{"compound": "ordered Rb₀.₅Na₀.₅NbO₃", "space_group": "No. 6", "method": "G₀W₀@r²SCAN", "minimum direct G0W0 band gap (r2SCAN starting point) [eV]": 4.12, "energy difference between the lowest direct and fundamental quasiparticle gaps (G₀W₀, r²SCAN starting point) [eV]": 0.38}
{"compound": "TeSeO₄", "space_group": "No. 84", "method": "r²SCAN", "mass density [g/cc]": 4.75, "E_compound − E_competing phases [meV per atom]": 26, "cohesive energy [eV per atom]": 3.57, "lab value": "TeSeO4 (Cc): density = 4.927 g/cm³ (X-ray diffraction)"}
{"compound": "Cs₃Ag₂Ge₂Cl₉", "space_group": "No. 8", "method": "DD-r²SCANH with spin-orbit coupling", "calculated VBM–CBM gap [eV]": 3.26}
{"compound": "BiThN", "space_group": "No. 129", "system": "wavelength: 1064, thickness: 10", "method": "r²SCAN", "minimum ħω_p over polarizations [eV]": 0.75, "optical transmission window width above the lowest-energy plasmon [eV]": 0.00, "power reflection coefficient at 1064 nm [%]": 69, "−ε1/ε2 at 1064 nm": 2.04, "CIE 1976 lightness (L*)": 73, "CIELAB red–green component": -7}
{"compound": "ordered Zr₀.₅Ti₀.₅O₂", "space_group": "No. 18", "method": "r²SCAN", "static k value": 73.2, "lab value": "Zr0.5Ti0.5O2 (disordered (high-temperature form), Pbcn): static permittivity = 42.4 (ceramic, at 8.3 GHz, 94% dense, quenched, cation-disordered)"}
{"compound": "WReRuAl", "space_group": "No. 216", "method": "r²SCAN", "TDDFT absorption depth at 30.4 nm [nm]": 26.3, "TDDFT absorption depth at 58.4 nm [nm]": 6.6, "TDDFT reflectance at 30.4 nm [%]": 0.26, "TDDFT reflectance at 58.4 nm [%]": 25.9}
{"compound": "LiIr₂Sb", "space_group": "No. 225", "method": "r²SCAN", "mass density [g/cc]": 14.58, "E_compound − E_competing phases [meV per atom]": 103, "cohesive energy [eV per atom]": 4.83, "total density of states (TDOS) at EF [per eV per atom]": 0.48}
{"compound": "Li₂GeTe₂", "space_group": "No. 31", "system": "gap: HSE06, wavelength: 1550, thickness: 500", "method": "r²SCAN+rVV10 with independent particles and HSE06's gap", "polarization anisotropy of the absorption onset [eV]": 0.33, "abs. coeff. (1550 nm) [per μm]": 0.00, "theoretical maximum solar cell efficiency for a film 500 nm thick [%]": 31.1, "electronic contribution to the relative permittivity at the independent-particle level": 15.14}
{"compound": "ScZr₂Ga", "space_group": "No. 123", "method": "PET-OMAD, Reuss's bound at 300 K (on a structure that the potential relaxed and DFT didn't)", "MLFF Reuss bound on the bulk modulus at T = 300 K [GPa]": 97}
{"compound": "AgMgScBr₆", "space_group": "No. 149", "method": "optB86b-vdW", "atomic volume [Å³/atom]": 27.7}
{"compound": "ScNb₄GaSi₂", "space_group": "No. 12", "method": "a learned potential, which relaxed it where DFT didn't", "average atomic volume at the MLIP-relaxed geometry [Å³/atom]": 16.68, "ΔEf (MLIP-only relaxation) [eV per atom]": -0.619, "MLIP hull distance at the MLIP-optimized geometry [meV per atom]": 39}
{"compound": "LiPbSb", "space_group": "No. 129", "method": "r²SCAN", "formation energy per atom [eV per atom]": -0.38}
{"compound": "Cu₆P", "space_group": "No. 123", "method": "r²SCAN", "formation energy per atom [eV per atom]": 0.00}
{"compound": "B2SeS", "space_group": "P3m1", "method": "r²SCAN", "highest hole effective mass in any crystal direction [m0]": 2.33, "hole density-of-states effective mass [m0]": 1.37, "energy separation between the highest and second-highest valence bands at the VBM k-point [eV]": 0.72, "minimum VB1–VB2 splitting over states near the VBM [eV]": 0.66, "limited conduction-band density-of-states mass [m0]": 3.15}
{"compound": "BiGaTeO₆", "space_group": "No. 163", "method": "HSE", "calculated min. direct gap [eV]": 4.03, "calculated Eg (with SOC) [eV]": 3.11, "mass density [g/cc]": 7.23, "E_compound − E_competing phases [meV per atom]": -35, "lab value": "BiGaTeO6 (P312): band gap = 3.49 eV (298 K, UV-vis diffuse reflectance)"}
{"compound": "alpha-LiAlO₂", "space_group": "No. 166", "method": "an optimally tuned hybrid (PBE-based)", "excess of the minimum direct energy gap over Eg as predicted by the optimally tuned hybrid [eV]": 0.10, "tuned percentage of short-range HF exchange [%]": 35.5, "mean-square spread of the Wannier orbital chosen for optimal tuning [Å²]": 0.84}
{"compound": "La2O2(C4O4)", "space_group": "C2/m", "method": "HSE", "calculated VBM–CBM gap [eV]": 4.08}
{"compound": "Li2CdO2", "space_group": "P-4m2", "method": "HSE", "calculated VBM–CBM gap [eV]": 3.06}
{"compound": "BaNiS₂", "space_group": "No. 129", "method": "GGA-PBEsol", "mass density [g/cc]": 5.24, "total density of states (TDOS) at EF [per eV per atom]": 0.33, "lab value": "density = 4.94 g/cm³ (tetragonal, single crystal, directly measured density)"}
{"compound": "CaNH", "space_group": "No. 62", "method": "r²SCAN", "remark": "without LO-TO splitting", "highest-frequency Γ mode without LO–TO splitting [cm^-1]": 3378}
{"compound": "RaAc₃", "space_group": "No. 221", "method": "GGA-PBEsol", "atomic volume [Å³/atom]": 45.1}
{"compound": "KCuTiTe₃", "space_group": "No. 20", "method": "r²SCAN", "net spin moment [μB/atom]": 0.00}
{"compound": "WI₂F₆", "space_group": "No. 65", "method": "r²SCAN, from the optical spectrum", "free-carrier plasma energy [eV]": 4.15}
{"compound": "KGaHF₃", "space_group": "No. 100", "method": "r²SCAN+rVV10", "atomic volume [Å³/atom]": 14.0}